First-principles data

MgSSeZn (P1, No. 1) by DFT-HSE06 -> computed smallest direct gap 2.895 eV
RaB2H6 (R3m) by PBEsol+SOC (remark: doubtful: it includes the strain energy of another functional's geometry) -> energy of formation -0.37 eV per atom
MgMn2O3 (Immm), on the lattice of MgCu2O3 by vdW-DF-cx -> density of states within about 0.4 eV of the Fermi level 0.347 states/eV per atom, spin polarisation near the Fermi level -6.56 %, largest spin moment on one atom 4.093 μB
Li2TeI6 (P-31m) by MACE-MPA-0+D3(BJ) (machine-learned potential) -> energy of formation -0.95 eV per atom
yttrium titanium selenide YTiSe (P4/nmm, No. 129) by DFT-PBEsol -> volume 21.7 Å³ per atom
LaNiBi (P63/mmc) by PET-OMat-S (machine-learned potential) -> energy of formation -0.61 eV per atom
Cu2IrHg intermetallic (P4/mmm, No. 123) by r2SCAN+SOC -> energy of formation 0.18 eV per atom
La6MnZnN2 (I4/mmm), +2.4% biaxial strain in the (110) plane, other dimensions held by DFT-PBEsol (remark: without LO-TO splitting) -> top optical phonon 348 cm⁻¹
barium arsenide BaAs2 (P2_1/m, No. 11) by SCAN -> density of states within about 0.2 eV of the Fermi level 0.191 states/eV per atom
AgAlTe2 (P3m1) by vdW-DF3-opt1 -> volume 26.6 Å³ per atom [observed: AgAlTe2 (I-42d): volume = 29.31 Å³/atom (diffraction)]
platinum rhodium silicide PtRhSi (F-43m, No. 216) by MACE-MPA-0 (machine-learned potential) -> energy of formation -0.81 eV per atom
Al3As2In2Sb3 (R3m, No. 160), biaxially strained by -1.5% in the (0001) plane by DFT-PBEsol -> lowest optical phonon at the zone centre (negative if imaginary) 32.37 cm⁻¹
La2InGa intermetallic (P4/mmm, No. 123) by DFT-PBEsol -> elastic Debye temperature 207.4 K
ZrSnPtS6 (P3m1), +0.75% shear strain between [1-100] and [0001] by r2SCAN+D3(BJ) (remark: without LO-TO splitting) -> top optical phonon 368 cm⁻¹
Br6PRb (C2/m, No. 12) by DFT (LDA) (remark: doubtful: it relaxed to a cell whose proportions differ from the given one's by over 8%) -> computed band gap 0.00 eV
AsAu4Ca4P3 (Imm2, No. 44) by DFT-r2SCAN (remark: without LO-TO splitting) -> top optical phonon 313 cm⁻¹
ZrNbWPd intermetallic (Immm, No. 71), [010] axis strained by +2%, remaining dimensions unchanged by DFT-PBEsol (remark: without LO-TO splitting) -> top optical phonon 240 cm⁻¹
gallium aluminum arsenide GaAlAs2 (C2/m, No. 12), using the GaAlP2 cell parameters by DFT-HSE06 -> computed band gap 0.62 eV
scandium indium telluride ScInTe2 (C2/m, No. 12) by DFT-HSE06 -> volume 31.0 Å³ per atom
Ge2SSnTe2 (P3m1, No. 156), under 2 GPa by DFT-PBEsol (remark: without LO-TO splitting) -> top optical phonon 212 cm⁻¹
cesium silver telluride Cs3AgTe (P6_3/m, No. 176) by DFT-r2SCAN -> lattice constant a 10.05 Å, lattice constant c 5.619 Å, density 4.282 g/cm³, mean distance to the nearest neighbour 3.447 Å
Au2ClCs2HRb2 (P2/m, No. 10) by DFT-HSE06 -> density 4.297 g/cm³, mean distance to the nearest neighbour 3.381 Å, lattice constant a 8.525 Å, lattice constant b 4.820 Å, lattice constant c 8.672 Å, β of the conventional cell 109.9 °
InN4PZn2 (I-4, No. 82) by optB86b-vdW+U -> mean electron mass 0.26 electron masses
indium gallium aluminum nitride InGa3Al2N6 (Pmm2, No. 25) by DFT-r2SCAN -> volume 11.7 Å³ per atom
scandium aluminum nitride Sc3AlN4 (Cmmm, No. 65), biaxially strained by -1.5% in the (001) plane by LDA (VWN) (remark: doubtful: the gap is so narrow that the bands may be crossed or inverted) -> computed band gap 0.05 eV
SrTiPd2Al intermetallic (I-4m2, No. 119) by DFT-r2SCAN -> density 6.080 g/cm³, mean distance to the nearest neighbour 2.724 Å, lattice constant a 4.193 Å, lattice constant c 11.66 Å, mean distance from the Ti site to its 4 nearest neighbours 2.586 Å
BaAu3Si (Pm-3m) by DFT-r2SCAN -> energy of formation -0.53 eV per atom
AsNbPTa (Pc, No. 7) by DFT-r2SCAN (remark: without LO-TO splitting) -> top optical phonon 376 cm⁻¹
NNbO2Sr (I4cm, No. 108), [110] axis strained by +1%, remaining dimensions unchanged by SevenNet-l3i5+D3(BJ) (machine-learned potential) -> lowest optical phonon at the zone centre (negative if imaginary) 92.52 cm⁻¹
strontium zirconium oxide Sr6ZrO8 (Fm-3m, No. 225) by DFT (LDA) -> computed smallest direct gap 3.680 eV
Hg5S2SeTe2 (I-4m2, No. 119) by DFT-HSE06 (remark: doubtful: it includes the strain energy of another functional's geometry) -> energy of formation -0.25 eV per atom
Sr4MgTe5 (I4/mmm) by DFT-r2SCAN -> density 4.710 g/cm³, mean distance to the nearest neighbour 3.182 Å, lattice constant a 4.678 Å, lattice constant c 32.63 Å, mean distance from the Mg site to its 6 nearest neighbours 3.214 Å